Simulation summary

Measurements on GaAs (F-43m) find a static permittivity of 13.1 (zincblende, 298 K). HSE06+D3 gives cubic GaAs a static dielectric constant of 12.2.

r2SCAN meta-GGA gives LiSrAsO4 (P31c) a static dielectric constant of 7.6.

r2SCAN meta-GGA predicts that CsNaCaI3Br (Pnma) has a static dielectric constant of 6.1.

r2SCAN meta-GGA gives KTlRe2O8 (P21) a static dielectric constant of 7.3.

r2SCAN meta-GGA gives Cu4Mo5O17 (P-1) a static dielectric constant of 17.2.

In the lab, HfTiO4 (Pbcn) shows a static permittivity of 33.3 (ceramic, quenched (high) form). r2SCAN meta-GGA predicts that HfTiO4 (C2/c) has a static dielectric constant of 27.3.

Measurements on SrTaO2N (alloy, I4/mcm) find a static permittivity of 80 (film, capacitance). r2SCANh predicts that SrTaO2N (Cc) has a static dielectric constant of 63.8.

PBE0 gives Ra2LuTaO6 (P-3m1) a static dielectric constant of 32.1.